How well do first-principles methods describe Aurivillius-phase BaBi2Ta2O9 (I4/mmm)?

Lattice constant c. Calculations give 24.8 Å with r2SCAN. Experiment gives 25.587 Å (diffraction), 25.568 Å (Aurivillius, tetragonal) and 25.5 Å.

Volume. Calculations give 13.31 Å³/atom with HSEsol, 13.71 Å³/atom with r2SCAN, 14.19 Å³/atom with SevenNet-l3i5 (machine-learned potential), 13.68 Å³/atom with HSE06, 13.62 Å³/atom with SCAN, 13.58 Å³/atom with PBEsol and 13.53 Å³/atom with r²SCAN+rVV10. In the lab it is 14.09 Å³/atom (diffraction).

Lattice constant a. Calculations give 3.941 Å with r2SCAN. Measurements give 3.926 Å (diffraction), 3.935 Å (Aurivillius, tetragonal) and 3.954 Å (layered perovskite, powder X-ray diffraction).